First-principles data

Mo2Ag3Co3 (Amm2) was studied in PET-OMat-S (machine-learned potential), where its cell volume per atom equals 14.8 Å³ per atom. Within PBEsol+D3(BJ), orthorhombic BrGeH3 (Cmc21, No. 36) is found to have a cell volume per atom of 15.0 Å³ per atom. tetragonal CdHfMg2 (P4/mmm, No. 123) (on the lattice of TiCdMg2) was studied in PET-MAD-S 1.6 (machine-learned potential), where its shear modulus (VRH average) equals 32.32 GPa, its polycrystalline Young's modulus (Hill) equals 85.59 GPa, its elastic constant C11 equals 96.84 GPa, its elastic constant C12 equals 84.61 GPa, its elastic constant C13 equals 65.55 GPa and its elastic constant C33 equals 105.4 GPa. In experiments on Cl5Cs2Tl (Pnma), the volume is 32.49 Å³/atom (diffraction). tetragonal Cl5Cs2Tl (I4mm, No. 107) was studied in r2SCAN0, where its cell volume per atom equals 36.7 Å³ per atom. trigonal Al2C2Cr3Nb (P3m1, No. 156) (-3% biaxial strain in the (0001) plane) was studied in HSE06, where its cell volume per atom equals 11.2 Å³ per atom. Within PBEsol, rhombohedral Al3AsP6Sb4 (R3m, No. 160) is found to have a DOS within ~0.4 eV of E_F of 0.270 states/eV per atom. trigonal Al2O6Te (P-31m, No. 162) was studied in SCAN, where its cell volume per atom equals 9.2 Å³ per atom. orthorhombic Cl3FK2V (Immm, No. 71) (spins alternating (001) planes) was studied in optB88-vdW, where its total magnetic moment per atom equals 0.00 μB/atom. Within LDA, tetragonal IrTi5 (P4/mmm, No. 123) (remark: doubtful: it includes the strain energy of another functional's geometry) is found to have a heat of formation of -0.30 eV atom⁻¹. trigonal P2RbTlZn2 (P-3m1, No. 164) was studied in LDA, where its cell volume per atom equals 23.0 Å³ per atom. rhombohedral BiCa2O6Os (R-3, No. 148) was studied in HSE12, where its total magnetic moment per atom equals 0.30 μB/atom. tetragonal Al4AuCuHf6 (I4/mmm, No. 139) was studied in optB88-vdW, where its DOS within ~0.4 eV of E_F equals 0.704 states/eV per atom.